DFT results

Bi2Te2Se, two-dimensional crystal, both in-plane lattice constants changed by +3%
functional: DFT-LDA
calculated band-gap energy: 0.70 eV

orthorhombic ZrGe2O6 (space group C222)
functional: DFT (PBE)
calculated band-gap energy: 4.03 eV

tetragonal SnZrBa2O6 (space group P4/mmm), [100] axis strained uniaxially by +0.5%
functional: DFT-LDA
calculated band-gap energy: 2.18 eV
measured: unstrained BaZr0.5Sn0.5O3 (alloy, Pm-3m): band gap = 4.2 eV (UV-vis diffuse reflectance at room temperature)

tetragonal titanium(IV) oxide (TiO2) (space group P42/nmc), at the lattice parameters of HfO2
functional: r2SCAN0
calculated band-gap energy: 4.30 eV
measured: unstrained TiO2 (phase not stated): band gap = 2.9 eV

cubic Ga2PdLi (space group Fm-3m), (001) biaxial strain, ε = +2.4%
functional: DFT (PBE)
calculated band-gap energy: 0.00 eV

Li2TaNbS6 (space group R3), -2% biaxial strain in the (0001) plane
functional: DFT (PBE)
calculated band-gap energy: 0.79 eV

BAl2PAs2 (space group Imm2)
functional: HSE06@PBE
calculated band-gap energy: 1.29 eV

monoclinic Al4In2NP5 (space group Cm)
functional: hybrid DFT (HSE06)
calculated band-gap energy: 0.66 eV

rhombohedral dibarium nitride (Ba2N) (space group R-3m)
functional: DFT (PBEsol)
calculated band-gap energy: 0.00 eV
measured: band gap = 0 eV (metallic, no gap)

ScAlO3 (space group P63/mmc)
functional: hybrid DFT (HSE06)
calculated band-gap energy: 5.94 eV

tetragonal BaTiO3 (space group P4mm), +0.75% biaxial strain in the (001) plane
functional: GW (G0W0 from PBEsol)
calculated band-gap energy: 3.36 eV
measured: unstrained BaTiO3 (tetragonal, P4mm): band gap = 3.3 eV

trigonal Zn3HgS4 (space group P3m1), (0001) biaxial strain, ε = +0.75%
functional: HSE06@PBE
calculated band-gap energy: 1.74 eV